First-principles data

GGA-PBEsol gives RbTaBr6 [R-3m] a bulk elastic modulus of 9 GPa.
r2SCAN meta-GGA predicts that Hf2S7SeZr2 [Cm, #8] has a harmonic mean of the directional hole effective masses of 0.542 mₑ.
rev-vdW-DF2 predicts that Ca2I6Sn [R-3m, #166] has an electron band mass of 0.38 mₑ.
r2SCAN+rVV10 predicts that FGT (Fe3GeTe2) [P63/mmc, #194] has a single-crystal elastic constant C13 of 9.73 GPa, a single-crystal elastic constant C33 of 46.97 GPa, a single-crystal elastic constant C44 of 12.52 GPa, a highest spin moment of any atom of 2.806 μB and a Poisson's ratio (Voigt–Reuss–Hill average) of 0.295. When it is measured, the ordered moment is 1.625 μB (for Fe, saturation moment per Fe at 0 K).
HSEsol predicts that MgMn2SeTe2 [Immm, #71] (remark: not the ground state) has a highest spin moment of any atom of 4.593 μB.
SevenNet-l3i5 (machine-learned potential) predicts that Ag2GeNa2Sn [P-6m2, #187] has a volume of 21.7 A^3/atom.
HSE06 hybrid DFT predicts that MgPb5SeTe5 [P3m1, #156] has a volume of 32.2 A^3/atom.
DFT-LDA gives 1T-SnSe2 [P-3m1] (remark: doubtful: it relaxed to a cell whose proportions differ from the given one's by over 8%) a DOS near E_F (about ±0.2 eV) of 0.126 states/eV per atom, a G_VRH of 20.13 GPa, an aggregate Young's modulus Y (VRH) of 52.91 GPa, a Poisson's ratio (Voigt–Reuss–Hill average) of 0.314, a longitudinal sound velocity v_l (polycrystalline) of 3.443 km s⁻¹ and an aggregate shear-wave velocity V_S of 1.792 km s⁻¹.
optB86b-vdW+SOC predicts that MgZrIrCo [P4/nmm] has a DOS near E_F (about ±0.4 eV) of 0.460 states/eV per atom, a highest spin moment of any atom of 0.622 μB and a highest atom-resolved orbital moment m_L in absolute value of 0.023 μB.
r2SCAN meta-GGA predicts that Al8CoIrPt4 [C2/m, #12] (under biaxial strain of -0.8% in the (010) plane) has a longest Co–neighbour distance in the first coordination sphere of 2.940 Å and a strain along the (010) plane normal of 0.593 %.
r2SCAN meta-GGA predicts that B2 AlPd [Pm-3m, #221] (uniaxial strain ε = -1% along [111]) has a DOS near E_F (about ±0.2 eV) of 0.298 states/eV per atom, a mean Fermi velocity ⟨v_F⟩ of 11.01 10⁵ m/s, a strain energy per atom of 1.124 meV per atom and an axial stress under uniaxial loading (tensile positive) of -2.587 GPa.
r2SCAN meta-GGA gives AlO6Pb2Ta [P4/mmm, #123] (P4/mmm-type order, 67% pairs of dissimilar atoms) a volume of 12.2 A^3/atom.